Within PET-OMat-S (machine-learned potential), ordered Hf0.5Ti1.5Zn (space group P4mm, #99) is found to have a bulk modulus of 104 GPa.
Within GGA-PBEsol, ordered Cd0.75Zn0.25Se0.75Te0.25 (space group Cm, #8) (+1.5% [100] uniaxial strain) is found to have an energy relative to the unstrained cell of 0.942 meV/atom and a uniaxial stress, positive in tension of 0.724 GPa.
Within r²SCAN, KAs (space group Cmcm, #63) is found to have a volume of 31.8 Å³ per atom. Measurements on KAs (P212121) find a volume of 34.11 Å³/atom (diffraction).
Within GGA-PBEsol, SrBa2S3 (space group Immm, #71) (remark: doubtful) is found to have a mean electron effective mass of 0.42 electron masses.
Within GGA-PBEsol, MgSiO3 (space group R32, #155) is found to have a volume of 8.7 Å³ per atom. As measured, MgSiO3 (Pbca) has a volume of 10.42 Å³/atom (diffraction).
Within r²SCAN, Li2YAlSeS3 (space group Pm) (on the lattice of Li2YScSeS3) is found to have a mean distance to the nearest neighbour of 2.566 Å and a mean distance from the Al site to its 6 nearest neighbours of 2.560 Å.
Within TM, PbSnHg2As4 (space group I-42m, #121) (at the lattice parameters of Hg2SnGeAs4) is found to have a density of states within about 0.2 eV of the Fermi level of 0.116 states/eV per atom.
ordered Mg0.5Zn0.5ThN2 (space group Pmm2, #25) was studied in RS-DDH, where its calculated band gap equals 1.53 eV.